Task: estimate the r2SCAN meta-GGA result for Ge3SiO8 (P2/m, no. 10).
Answer: E_f -2.1 eV/atom

Q: What does r2SCAN+SOC give for intermetallic Mg4Y5Zn (P4/mmm, no. 123) (remark: doubtful: it includes the strain energy of another functional's geometry)?
A: The E_f is -0.2 eV/atom.

Q: What does GAM give for Nb2Pt2S4Te3Se (P1, no. 1) (remark: doubtful: it includes the strain energy of another functional's geometry)?
A: The E_f is -0.2 eV/atom.

Task: estimate the SevenNet-l3i5 (machine-learned potential) result for delta-NbNi3.
Answer: E_f -0.3 eV/atom
Experiment gives it a formation enthalpy of -127.2 kJ/mol (powder, calorimetry).

Task: estimate the r2SCAN meta-GGA result for yttrium manganese germanide (Y3Mn2Ge7) (Cmmm, no. 65).
Answer: E_f -0.4 eV/atom

Task: estimate the HSE06 hybrid DFT result for intermetallic Nb6WPt (I4/mmm, no. 139) (remark: doubtful: it includes the strain energy of another functional's geometry).
Answer: E_f -0.2 eV/atom

Task: estimate the HSE06 hybrid DFT result for intermetallic La4Ag6CuNi (Fmm2, no. 42) (remark: doubtful: it includes the strain energy of another functional's geometry).
Answer: E_f -0.2 eV/atom

Q: What does HSE06 hybrid DFT give for La2Y3 (R-3m) (remark: doubtful: it includes the strain energy of another functional's geometry)?
A: The E_f is 0.0 eV/atom.

Task: estimate the BEEF-vdW result for intermetallic MgAu3Zn4 (C2/m, no. 12) (remark: doubtful: it includes the strain energy of another functional's geometry).
Answer: E_f -0.2 eV/atom

Task: estimate the MACE-MPA-0 (machine-learned potential) result for intermetallic CoCu2Al4 (C2/m, no. 12).
Answer: E_f -0.1 eV/atom

Task: estimate the GGA-PBEsol result for YRh2Sn (P63/mmc).
Answer: E_f -0.7 eV/atom

Q: What does DFT-LDA give for Sn3Ge3Si (Cm, no. 8) (remark: doubtful: it includes the strain energy of another functional's geometry)?
A: The E_f is 0.1 eV/atom.

Task: estimate the GGA-PBEsol result for a 2D form of In3GaTeSe3.
Answer: E_f -0.4 eV/atom

Q: What does r2SCAN+SOC give for Hf2ZnC (Cmcm) (remark: doubtful: it includes the strain energy of another functional's geometry)?
A: The E_f is -0.7 eV/atom.

Task: estimate the TM result for AgInSiSe4 (I-4, no. 82) (remark: doubtful: it includes the strain energy of another functional's geometry).
Answer: E_f -0.4 eV/atom

Q: What does SG4 give for intermetallic Mg2Pd10Al3Ga (Amm2, no. 38)?
A: The E_f is -0.7 eV/atom.